Simulation summary

Formula	Space group	Case	Functional	Calculated band gap [eV]	measured
ordered TaBr₂.₅Cl₁.₅	Cm	-	r²SCANh	1.84	-
cubic CdS	F4̄3m	-	HSE06@PBE	2.10	band gap 2.4 eV (sphalerite)
SnSSe	P3̄m1	nanosheet, 3L	PBE+D3(BJ)+SOC	0.82	SnSSe (alloy, P-3m1): band gap 1.59 eV (nanostructure, diffuse reflectance)
ordered Sc₀.₈In₀.₂N	C2/m	(100) facet, 13.8 Å slab	LDA	0.00	-
GaAl3N4	Pmn21	(100) surface, 7.8 Å film	GGA-PBEsol	2.46	Al0.75Ga0.25N (alloy, wurtzite, P63mc): band gap 5.25 eV (film, 300 K, deep-UV photoluminescence)
GeBi2Te4	R3m	sheet, 1 layer	RPBE	0.45	bulk GeBi2Te4 (trigonal, R-3m): band gap 0.19 eV
Cs2S3	Cmc21	(100) surface, 7.8 Å film	GGA-PBE	1.70	-
WZ GaAs	-	(112̄0) facet, 8.0 Å slab	HSE06@PBE	1.99	bulk GaAs (F-43m): band gap 1.42 eV (300 K, bulk)
ordered W₀.₅Mo₀.₅Te₂	C2/m	-	HSE06@PBE	1.13	-
In2GaAs2Sb	Imm2	(100) surface, 6.5 Å film	vdW-DF2	0.50	-
RbAsF₆	R3̄	(112̄0) facet, 3.8 Å slab	r²SCAN	6.75	-
α-PbO2-type GeO₂	Pbcn	(100) facet, 8.6 Å slab	GGA-PBE	1.95	bulk GeO2 (rutile, P42/mnm): band gap 4.6 eV (single crystal, spectroscopic ellipsometry)
CuAu-ordered GaAs₀.₅P₀.₅	-	-	PBEsol+D3	1.20	GaAs0.5P0.5 (alloy, F-43m): band gap 2.0 eV (300 K)
wurtzite BeTe	P6₃mc	(112̄0) facet, 12.0 Å slab	HSE	3.03	bulk BeTe (F-43m): band gap 2.8 eV (indirect)
HfZrSnS₆	-	nanosheet	HSE06@PBE	1.64	-
Ga2Al2AsSb3	Pm	-	r²SCAN	0.78	-
Al2NP	P3m1	(11-20) surface, 6.9 Å film	HSE06+D3(BJ)	2.40	-
Nb2CoCuSn2	P3m1	(11-20) surface, 6.5 Å film	r²SCAN	0.00	-
PbSnO₂	P4mm	-	rev-vdW-DF2	0.74	-
Ag2S	Cmcm	-	GGA-PBEsol	0.97	Ag2S (α, monoclinic): band gap 1.0 eV (298 K, approximate value)
ordered GeS₀.₅Se₀.₅	P2₁/m	nanosheet, 1L	LDA	0.98	bulk GeS0.5Se0.5 (alloy, Pnma): band gap 1.38 eV (polarised absorption and photoreflectance)
ordered CuIn₀.₅Al₀.₅O₂	R3̄m	(112̄0) facet, 7.7 Å slab	GGA-PBEsol	0.32	-
ordered WS₁.₅Te₀.₅	Pmn2₁	-	LDA	0.66	-
Zr4Co4BiSb3	P-43m	-	GGA-PBE	1.04	-
MnVN₂	R3̄m	(112̄0) facet, 5.8 Å slab	GGA-PBE	0.00	-
CaZnF₄	I4₁/a	(001) facet, 5.5 Å slab	HSE06@PBE	7.53	-
Nb₄Ta₂C₃	C2/m	(100) facet, 8.1 Å slab	r²SCAN	0.00	-
PbSnSeTe	R3m	(112̄0) facet, 6.6 Å slab	HSEsol	0.65	-
NbSb₂	C2/m	(110) facet, 13.4 Å slab	GGA-PBEsol	0.00	-
BaZrTe₆	Amm2	-	PBE+D3(BJ)	0.00	-
PtNiGeSi	-	thin (010)-oriented layer, thickness ~12 Å, Ru replacing the outermost Pt atoms	GGA-PBE	0.00	-
Ge₂Sb₂Te₅	Cm	(010) facet, 9.0 Å slab	vdW-DF-cx	0.00	Ge2Sb2Te5 (hexagonal): optical gap 0.5 eV (degenerate p-type, Burstein-Moss shifted)